First-principles data

Formula & Symmetry & Case & Theory & Atomic volume [Å³/atom] & lab value \\
\hline
10H-silicon carbide & P3m1 & - & PBE & 10.5 & volume 10.34 Å³/atom (diffraction) \\
wurtzite-derived zinc silicon nitride & - & - & r2SCAN & 10.3 & - \\
Rb2FBr & P4/mbm & at 2 GPa & PBE+D3(BJ) & 27.5 & - \\
SMoO$_{6}$ & P4/n & - & PET-MAD-S 1.6 (machine-learned potential) & 12.3 & SMoO6 (C2/c): volume 14.08 Å³/atom (153 K, diffraction) \\
InAl$_{2}$P$_{3}$ & P3m1 & - & PBE & 22.7 & - \\
TiTaMo$_{4}$ & Amm2 & uniaxial strain ε = +0.8% along [001] & EAM (force field) & 16.3 & - \\
FeTeSe & Pmn2$_{1}$ & uniaxial strain ε = -0.75% along [010] & PET-OMat-S (machine-learned potential) & 18.8 & - \\
Sr$_{2}$CaMoO$_{6}$ & Fm$\bar{3}$m & at 1.5 GPa & PBEsol & 13.7 & Sr2CaMoO6 (P21/c) at ambient pressure: volume 13.79 Å³/atom (diffraction) \\
Tl$_{2}$Co$_{2}$Si$_{2}$O$_{7}$ & Ama2 & - & PBE+U & 14.8 & - \\
AlGa2P2As & I-4m2 & - & PBEsol & 21.1 & - \\
HgO & P3221 & - & revPBE+D3(BJ) & 17.0 & HgO (Imm2): volume 16.13 Å³/atom (diffraction) \\
ScMg2Se3F & P-6m2 & - & PBEsol & 18.1 & - \\